DFT results

PBE predicts that sellaite (MgF$_2$) has a rigidity modulus of 49 GPa and a Young's modulus E of 125 GPa. As measured, MgF2 (P42/mnm) has a shear modulus of 54.7 GPa (298 K, ultrasonic pulse superposition) and a Young's modulus of 142 GPa (polycrystal, 293 K, hot pressed).
r2SCAN gives RhOF (space group P4$_2$/m) a mean atomic volume of 11.5 Å^3/atom.